Crystal & Symmetry & Case & Theory & Remark & Result & measured \\
\hline
orthorhombic Ta$_3$V & No. 63 & - & AM05 & - & near-Fermi-level density of states (DOS, window half-width ≈ 0.2 eV) 1.436 states/eV per atom & - \\
Ti2NP & R3m & - & MACE-MPA-0 (machine-learned potential) & - & wavenumber of the lowest-lying optical phonon at the Brillouin zone centre (negative if imaginary) 206.5 cm^-1 & - \\
trigonal LaMgZn$_2$Al$_2$ & No. 164 & - & MS2 & doubtful: it includes the strain energy of another functional's geometry & ΔE$_f$ -0.32 eV per atom & - \\
monoclinic SnPtS$_2$Se$_2$ & No. 12 & ε_[001] = +0.8%, uniaxial & r2SCAN+D3(BJ) & - & ΔE vs. the undeformed cell 0.542 meV per atom; axial stress under uniaxial loading (tensile positive) 0.975 GPa & - \\
rhombohedral BiAuTe$_2$ & No. 166 & - & LAK & - & m$_h$* (harmonic average over directions) 0.550 m_e & - \\
cubic TaRuAs & No. 216 & (111) in-plane biaxial strain of +1.5% & B3PW91 & - & calculated smallest direct gap 1.796 eV & - \\
chalcopyrite CuInS2 & I-42d & - & LDA & - & V/N 20.1 Å3/atom & volume = 21.04 Å³/atom (diffraction) \\
orthorhombic MgIn$_2$Sc$_3$Cu$_6$ & No. 71 & - & PET-OMat-S (machine-learned potential) & - & ΔE$_f$ -0.29 eV per atom & - \\
monoclinic MgP$_2$O$_6$ & No. 12 & fixed MgAs$_2$O$_6$ cell & r2SCAN & without LO-TO splitting & maximum zone-center phonon frequency (no LO-TO splitting) 1228 cm^-1 & - \\
orthorhombic CoBiS & No. 31 & +2.25% (010) biaxial strain, out-of-plane dimension fixed & HSE06 & - & ΔE vs. the undeformed cell 13.62 meV per atom; average in-plane normal stress (+ tensile, − compressive) 5.045 GPa & - \\
Mg4SeTe3 & I-42m & +1.6% biaxial strain in the (001) plane & r2SCAN & - & lattice constant a 6.440 angstrom; cell parameter along the c axis 12.37 angstrom; crystal density 3.620 g/cc; mean nearest-neighbour distance 2.683 angstrom; shortest Mg–neighbor distance in the first coordination shell 2.612 angstrom; longest Mg–neighbour distance in the first coordination sphere 2.816 angstrom & - \\
tetragonal Au$_2$ZnSiTe$_4$ & No. 121 & - & BLYP+D3(BJ)-ATM & - & V/N 29.3 Å3/atom & - \\
BaLaS2F & P4/nmm & +1% biaxial strain in the (100) plane & revPBE0 & - & V/N 27.0 Å3/atom & - \\
Rb2HfCl2I4 & C2/m & - & r2SCAN+SOC & - & V/N 38.6 Å3/atom & - \\
tetragonal Cd$_2$ScGe & No. 123 & fixed Mg$_2$ScGe cell & rVV10 & doubtful & mean carrier speed at the Fermi energy 7.067 10⁵ m/s & - \\
cubic ScNiCuAl & No. 216 & - & MACE-MPA-0 (machine-learned potential) & - & bulk modulus 112 GPa & - \\
CoAl2 & Fm-3m & - & r2SCAN & - & V/N 14.7 Å3/atom & - \\
tetragonal Nb$_7$Au & No. 123 & at 8 gigapascals & MACE-MPA-0 (machine-learned potential) & - & wavenumber of the lowest-lying optical phonon at the Brillouin zone centre (negative if imaginary) 103.6 cm^-1 & - \\
LiIn3Mn4Sn4 & I4mm & - & HSE12s & - & V/N 23.6 Å3/atom & - \\
NaMgAgF6 & P312 & - & HSE06 & doubtful: the cells may be in different spin or electronic states, so their differences needn't come from the stated change & wavenumber of the lowest-lying optical phonon at the Brillouin zone centre (negative if imaginary) -2346 cm^-1 & - \\
rhombohedral NiPtF$_6$ & No. 148 & (10$\bar{1}$0) in-plane biaxial strain of -0.75% & r2SCAN+rVV10 & - & largest atomic spin magnetic moment 1.730 μ_B; ΔE vs. the undeformed cell 0.436 meV per atom; average in-plane normal stress (+ tensile, − compressive) -0.793 GPa & - \\
tetragonal ZnAl$_2$Se$_4$ & No. 111 & ε_[110] = +1.5%, uniaxial & r2SCAN & - & ⟨ε$_⊥$⟩ -0.342 % & - \\
tetragonal B$_5$N$_2$P$_2$As & No. 119 & at 2.5 gigapascals & BEEF-vdW & without LO-TO splitting & maximum zone-center phonon frequency (no LO-TO splitting) 926 cm^-1 & - \\
tetragonal FeIr$_3$ & No. 139 & - & LDA & - & near-Fermi-level density of states (DOS, window half-width ≈ 0.2 eV) 1.236 states/eV per atom; mean carrier speed at the Fermi energy 3.671 10⁵ m/s; spin polarization near E$_F$ 2.27 %; largest atomic spin magnetic moment 2.113 μ_B & - \\